DFT results

compound & space group & case & theory & remark & result & lab value \\
\hline
Rb2VPAs & Immm & - & r²SCAN & - & magnetization M 0.4 μB/atom & - \\
Hf4CN3 & Cmmm & +0.5% biaxial strain in the (001) plane & GGA-PBE & - & maximum first-shell C–neighbour separation r_max 2.273 Å; out-of-plane strain ε⊥ for the (001) orientation -0.300 % & - \\
ordered In0.5Ga0.5N & P3m1 & - & CHGNet 0.3.0 (machine-learned potential) & - & mean atomic volume 14 Å3/atom & - \\
Hf3Si3N8 & Imm2 & at 16 GPa & GGA-PBEsol & doubtful & hole effective mass (harmonic mean over directions) 2.824 m_e & - \\
BaAlSiH & P3m1 & - & PET-OMAD-S+D3(BJ) (machine-learned potential) & - & lowest optical-branch frequency at the BZ center (negative for an imaginary mode) 152.9 cm-1 & - \\
ScPb2NbO6 & Pmm2 & +0.8% uniaxial strain along [010] & TPSS & - & computed energy gap 2.4 eV & unstrained ScPb2NbO6 (alloy, Pm-3m): band gap 3.2 eV (optical absorption edge) \\
ordered ScIn0.5Ga0.5O3 & Cm & +2.4% biaxial strain in the (001) plane, other dimensions held & GGA-PBEsol & - & computed minimum direct band gap 3.038 eV & - \\
TiCl3 & - & freestanding sheet & GGA-PBEsol & - & DOS within ~0.2 eV of EF 0.640 states/eV per atom; degree of spin polarisation around EF 99.81 %; maximum site-projected spin moment 0.724 Bohr magnetons & - \\